| crystal | space group | experiment | functional | result |
|---|---|---|---|---|
| MnMo$_6$Se$_8$ | R$\bar{3}$ | - | DFT (PBEsol) | magnetic moment per atom 0.29 μ_B/atom |
| gallium oxide | R$\bar{3}$ | Ga2O3 (C2/m): volume = 10.44 Å³/atom (273 K, diffraction) | SevenNet-0 (machine-learned potential) | mean atomic volume 10.5 Å³/atom |